* Zr2As3PS12 (Pm): r2SCAN+rVV10 theoretical smallest direct gap 1.611 eV
* wurtzite ZnS (P63mc): DFT (PBE) bulk modulus 68 GPa; vs lab value: bulk modulus = 76 GPa (single crystal)
* Re$_2$S$_3$Se (Cm): rev-vdW-DF2 density of states within about 0.2 eV of the Fermi level 0.277 states/eV per atom
* wurtzite GaSb (P6$_3$mc), (10$\bar{1}$0) plane strained biaxially by -3%: r2SCAN meta-GGA energy relative to the unstrained cell 20.73 meV/atom, mean in-plane stress, positive in tension -3.955 GPa
* A-site-ordered BaLaMn$_2$O$_6$: r2SCAN meta-GGA largest spin moment on one atom 3.400 μB
* LaBiFe2O6 (P4/mmm): DFT (PBE) density of states within about 0.2 eV of the Fermi level 0.495 states/eV per atom, spin polarisation near the Fermi level -62.62 %, largest spin moment on one atom 2.669 μB
* CuPt-ordered GaInP$_2$: PET-OMAD-S (machine-learned potential) lowest optical phonon at the zone centre (negative if imaginary) 56.63 cm⁻¹
* NbP$_2$Ta (P$\bar{6}$m2): r2SCAN meta-GGA mean Fermi velocity 4.198 10⁵ m/s